DFT results

PET-OMat-S (machine-learned potential) gives MgCdHg4Te6 [P3m1] (+1.5% biaxial strain in the (0001) plane) an energy relative to the unstrained cell of 3.487 meV/atom and a mean in-plane stress, positive in tension of 1.011 GPa.
LDA gives trigonal MgCdSSe [P3m1, trigonal] (-0.5% (0001) biaxial strain) a volume of 24.3 Å³/atom.
SevenNet-0 (machine-learned potential) gives trigonal Zr4TiMoN6 [P3m1, trigonal] a shear modulus (Hill average) of 70.70 GPa, a Young's modulus (Hill average) of 193.2 GPa, an elastic constant C11 of 324.3 GPa, an elastic constant C12 of 195.6 GPa, an elastic constant C13 of 202.2 GPa and an elastic constant C33 of 313.3 GPa.
PET-OMAD-S (machine-learned potential) gives hexagonal LaTeF [P-6m2, hexagonal] a lowest optical phonon at the zone centre (negative if imaginary) of 98.58 cm⁻¹.
PBEsol predicts that hexagonal AgAuI2 [P6_3/mmc, hexagonal] (remark: doubtful) has a mean electronic relative permittivity of 5.789 and a long-wavelength refractive index (mean over directions) of 2.406.
HSE06 predicts that rhombohedral CsBiS2 [R3m, rhombohedral] (fixed TlBiS2 cell) has a computed band gap of 1.72 eV. In the lab, unstrained CsBiS2 (β, CsSbS2 type, P21/c) shows a band gap of 1.43 eV.
PET-OMat-S (machine-learned potential) predicts that Mo2PtNi [I4/mmm] has a volume of 14.3 Å³/atom.
r2SCAN predicts that monoclinic Rb2YScSe3S [Pm, monoclinic] has a computed band gap of 2.03 eV.
PBEsol+SOC gives tetragonal GdAgO [P4/nmm, tetragonal] a density of states within about 0.2 eV of the Fermi level of 0.153 states/eV per atom, a largest spin moment on one atom of 6.720 μB and a largest orbital moment on one atom, in size of 0.030 μB.
PBEsol predicts that cubic Cd2Y [Fd-3m, cubic] has a volume of 23.0 Å³/atom. When Cd2Y (P-3m1) is measured, the volume is 24.09 Å³/atom (diffraction).
HSE06 predicts that trigonal Cd6S3Se2Te [P3m1, trigonal] has a formation energy of -0.70 eV/atom.
r2SCAN predicts that Mg2CdZnS4 [R3m] has a volume of 17.9 Å³/atom.